Calculated properties

TM run on AuPd (#187) finished: density of states within about 0.2 eV of the Fermi energy = 0.621 states/eV per atom, ⟨vF⟩ = 5.261 10⁵ m/s
PET-OMAD-S (machine-learned potential) run on La2CdAl7 (#99) finished: bulk modulus = 66 GPa
DD-r2SCANH run on SrAl2O4 (#40) finished: theoretical band gap = 7.6 eV [lab value: SrAl2O4 (P21): optical gap = 6.5 eV (onset of fundamental absorption in VUV spectra)]
HSE06 run on SiGe2 (#58) finished: density of states within about 0.2 eV of the Fermi energy = 0.258 states/eV per atom
r2SCAN run on WSnO4 (Pnna), +1.5% biaxial strain in the (001) plane, other dimensions held (remark: without LO-TO splitting) finished: top zone-centre optical mode = 968 1/cm [lab value: unstrained WSnO4 (Pnna): highest zone-centre phonon = 778 cm⁻¹ (powder, micro-Raman spectroscopy)]
rSCAN run on HfZrN2 (#194) finished: formation energy = -2.1 eV per atom
r2SCAN run on NiCuP2 (#164) finished: volumetric mass density = 5.766 g/cm³, average nearest-neighbor distance = 2.326 angstrom, a = 3.544 angstrom, unit cell dimension c = 4.877 angstrom, average distance from the P site to its 6 nearest neighbors = 2.388 angstrom
PBEsol run on BeO2 (Pa-3) finished: volume per atom = 7 Å^3/atom
SevenNet-0 (machine-learned potential) run on Mg3HgO4 (P-43m) finished: speed of sound (longitudinal, polycrystalline) = 5.477 km s⁻¹, S-wave velocity of the polycrystalline material = 2.603 km s⁻¹, Debye temperature (elastic) = 363.5 K
r2SCAN run on Zr6NiGa2 (#189) finished: density of states within about 0.2 eV of the Fermi energy = 1.094 states/eV per atom
vdW-DF-cx run on 3R-WS2 (R3m) finished: lowest q = 0 optical phonon frequency ν_opt (minus sign if imaginary) = 295.1 1/cm
HISS run on InYScAl (#216) finished: theoretical band gap = 0.0 eV
MACE-MPA-0 (machine-learned potential) run on Cu2Hg2In2Te3S3 (#1) finished: bulk modulus = 41 GPa
HSE06+D3(BJ) run on Zn2TeCl2 (#12) finished: theoretical band gap = 0.0 eV
HSE06 run on Ba3Sr5Sn16 (#6) (remark: doubtful: the gap is so narrow that the bands may be crossed or inverted) finished: theoretical Eg (direct) = 0.387 eV
HSE06 run on Sr2YAgTe4 (#10) finished: theoretical Eg (direct) = 1.614 eV, hole effective mass (harmonic mean over directions) = 0.425 m_e